formula  space group  system  experiment  theory  remark  result
Rh2Mg2Sn  P-3m1  -  -  r2SCAN meta-GGA  -  second-order elastic constant C33 159.7 GPa; second-order elastic constant C44 38.04 GPa; Poisson's ratio (Voigt–Reuss–Hill average) 0.311; polycrystalline P-wave velocity 4.964 km s⁻¹; S-wave velocity of the polycrystalline material 2.599 km s⁻¹; Debye characteristic temperature from elastic data 328.1 K
Zr₃Sr₂O₈  C2/m, #12  -  -  MACE-MPA-0 (machine-learned potential)  without LO-TO splitting  maximum zone-center phonon frequency (no LO-TO splitting) 589 cm^-1
InScGe2O7  C2/m  -  -  r2SCAN meta-GGA  doubtful: it includes the strain energy of another functional's geometry  heat of formation -2.3 eV per atom
CrCuRbTe₂  I4̄m2, #119  -  -  DFT (PBEsol)  -  net magnetic moment μ 0.8 μB per atom
Hf2Ti2Al3  P6/mmm  -  -  DFT (PBEsol)  -  DOS within ~0.2 eV of EF 0.515 states/eV per atom
CoMoZr₄  I422, #97  -  -  DFT (PBEsol)  -  average volume per atom 19 Å^3/atom
Sn3S2Se4  P-3m1  P-3m1 order with 33% unlike pairs  -  DFT-LDA  -  calculated min. direct gap 0.810 eV
carbon dioxide  Pbcn, #60  -  -  RS-DDH  -  calculated band gap 11.7 eV
FeRhNi4  Amm2  -  -  PET-OMat-S (machine-learned potential)  -  heat of formation 0.0 eV per atom
Ga₂BeTe₄  I4̄, #82  -1% biaxial strain in the (001) plane  -  r2SCAN meta-GGA  -  average volume per atom 29 Å^3/atom
C₈H₂₆Al₂N₄  P1̄, #2  at 3 GPa  -  rVV10  -  hole effective mass (harmonic mean over directions) 2.941 m₀
GaMnGe  P4/nmm, #129  spins ferromagnetic  GaMnGe (P4/nmm): saturation moment per atom = 0.5533 μB (4.2 K, saturation magnetization)  AM05  doubtful: the result may owe much to the strain of another method's geometry  net magnetic moment μ 0.8 μB per atom
CaAsF  Cmcm, #63  -  -  HSE12  -  calculated band gap 0.0 eV
UNI  P4/nmm, #129  -  -  HSE06+D3(BJ)  -  net magnetic moment μ 0.7 μB per atom
Sn₃TiSSe₇  Pm, #6  -  -  OFR2  -  DOS within ~0.4 eV of EF 0.280 states/eV per atom
Al₅CoIr₄  P4/mmm, #123  -  -  SevenNet-0 (machine-learned potential)  without LO-TO splitting  maximum zone-center phonon frequency (no LO-TO splitting) 391 cm^-1
Mg3SSe2  P3m1  -  -  HSE12  -  CBM effective mass 0.23 m₀
AlMn₆Ge  P6̄m2, #187  -  -  DFT (PBEsol)  not the ground state  net magnetic moment μ 1.0 μB per atom
ZnBe₄Te₅  I4̄m2, #119  -  -  HSE06 hybrid DFT  -  calculated band gap 2.6 eV
RuU₂C₂  I4/mmm, #139  -  -  DFT (PBEsol)  -  second-order elastic constant C44 -5.11 GPa; maximum spin magnetic moment on a single atom 0.094 μ_B
MgIn2  I4/mmm  -  -  MACE-MPA-0 (machine-learned potential)  -  average volume per atom 25 Å^3/atom
potassium nickel trichloride  Pm3̄m, #221  -  -  LAK  not the ground state; doubtful  calculated band gap 0.0 eV
Ga₂Se₂Te  I4₁md, #109  -  -  MS2  -  hole effective mass (harmonic mean over directions) 0.473 m₀
potassium manganese chloride  Pm3̄m, #221  -3% biaxial strain in the (111) plane, other dimensions held  -  GW (G0W0@HSE06)  -  calculated band gap 6.9 eV
Sn₄Au₂La₃  C2/m, #12  -  -  r2SCAN meta-GGA  -  Debye characteristic temperature from elastic data 215.2 K
NiRaCl₆  R3̄m, #166  -  -  r²SCAN+rVV10  -  heat of formation -1.5 eV per atom
CsKSe  P4/nmm  -  -  SevenNet-0 (machine-learned potential)  without LO-TO splitting  maximum zone-center phonon frequency (no LO-TO splitting) 128 cm^-1
CuTa₄  I4/m, #87  -  -  PET-OMat-S (machine-learned potential)  -  heat of formation 0.1 eV per atom
In₄AgCuAu₂Te₈  Amm2, #38  +3% biaxial strain in the (001) plane  -  N12  -  average volume per atom 33 Å^3/atom
YAgSSe  P21  at 8 GPa  -  HSE06 hybrid DFT  -  length of lattice vector a 3.995 Å; unit-cell edge length b 6.462 Å; cell parameter along the c axis 6.455 Å; density ρ 6.135 g/cm³; average nearest-neighbor distance 2.610 Å; shortest Y–neighbor distance in the first coordination shell 2.659 Å
layered perovskite strontium pyroniobate  Cmc2₁, #36  -0.8% uniaxial strain along [001]  -  r2SCAN meta-GGA  -  longest center-to-vertex distance in the O coordination polyhedron 2.244 Å; mean transverse normal strain 0.223 %
AgCs₂GeBr₅Cl  I4mm, #107  -  -  PET-OMAD-S (machine-learned potential)  -  heat of formation -1.2 eV per atom